Crystal & Space group & Case & Method & Remark & Electron effective mass [m_e] & measured \\
\hline
Mg$_3$Cd$_2$Zn$_3$O$_8$ & P3m1 & [1$\bar{1}$00] axis strained by +3%, remaining dimensions unchanged & PBE+D3 & - & 0.19 & - \\
PbMg$_3$S$_4$ & R3m & at 3 GPa & BLYP & - & 0.81 & - \\
YScGaN$_3$ & Imm2 & +3% biaxial strain parallel to (001) & PBEsol & doubtful & 0.40 & - \\
Ba$_2$CoSe$_2$O$_6$Cl$_2$ & Pnnm & -1.5% [010] uniaxial strain & PBEsol & doubtful & 5.49 & - \\
ZnCdSSe & Pm & -2% [010] uniaxial strain & PBEsol & - & 0.10 & - \\
CdLaScO$_4$ & I4mm & - & PBE & - & 0.68 & - \\
Cd$_3$Zn$_3$S$_5$Se & P3m1 & - & PBE & - & 0.13 & - \\
Ga3AlO6 & Cm & +2% uniaxial strain along [010] & PBEsol+D3(BJ) & - & 0.27 & - \\
GeSe & - & atomically thin sheet & revTPSS & doubtful & 0.12 & - \\
SiGeP$_2$O & P2$_1$ & - & r2SCAN & - & 0.43 & - \\
LaYSc$_2$O$_6$ & Cm & +0.75% [100] uniaxial strain & LDA & - & 1.35 & - \\
MgZnSe2 & Cm & -1.2% uniaxial strain along [001] & GLLB-SC & - & 0.19 & - \\
tetragonal zircon BiVO$_4$ & I4$_1$/amd & +1.2% [110] uniaxial strain & PBE & - & 1.25 & - \\
cotunnite (PbCl$_2$) & - & +3.6% biaxial strain parallel to (010) & WC & doubtful: the k-points may have missed a band edge, or a crossing of bands & 0.98 & - \\
alpha-Ga$_2$O$_3$ & - & -2.4% [11$\bar{2}$0] uniaxial strain & vdW-DF-cx & - & 0.23 & Ga2O3 (alpha (corundum, rhombohedral), R-3c): electron mass 0.297 m_e (film, in the basal plane, infrared ellipsometry) \\
pre-perovskite PbTiO$_3$ & I4/m & -1.5% biaxial strain parallel to (001) & PBE & - & 1.08 & - \\
α-Ga$_4$GeO$_8$ & - & - & PBE & - & 0.25 & - \\
TlMgLaMoO6 & F-43m & - & PBE & - & 0.98 & - \\
In3Al3P4As2 & Cm & - & PBEsol & - & 0.14 & - \\
AsNbO$_4$ & Pnna & - & PBE & - & 1.08 & - \\
HfPtS4 & P2/m & - & LDA & - & 0.44 & - \\
YSi$_2$VO$_8$ & I$\bar{4}$m2 & at the lattice parameters of InSi$_2$VO$_8$ & PBE & doubtful & 2.64 & - \\
2H-MoTe$_2$ & - & at 1 GPa & r2SCAN+rVV10 & - & 0.48 & - \\
spinel Y$_2$CdS$_4$ & - & -1.5% biaxial strain parallel to (001) & PBEsol & - & 0.22 & - \\
Cd$_3$HgZn$_2$S$_6$ & Cm & - & RPBE & - & 0.15 & - \\
GeSi$_5$N$_8$ & Pm & -1.2% biaxial strain parallel to (010) & GFN1-xTB (tight binding) & - & 0.85 & - \\
LaLuAl2O6 & P-3m1 & - & r2SCAN & - & 0.40 & - \\
AlTaO4 & P-4m2 & - & AM05 & doubtful & 0.80 & - \\
Cs2InBiBrCl5 & I4mm & -0.75% uniaxial strain along [001] & PBE & doubtful: the k-points may have missed a band edge, or a crossing of bands & 0.29 & - \\
BaMg2PAs & P4mm & - & PBE & - & 0.35 & - \\
LiNbO2 & P63/mmc & at 3 GPa & PBE & - & 1.71 & - \\
Mo$_2$Se$_3$Te & Imm2 & +3% biaxial strain parallel to (010), zero out-of-plane strain & r2SCAN+D3(BJ) & - & 0.62 & - \\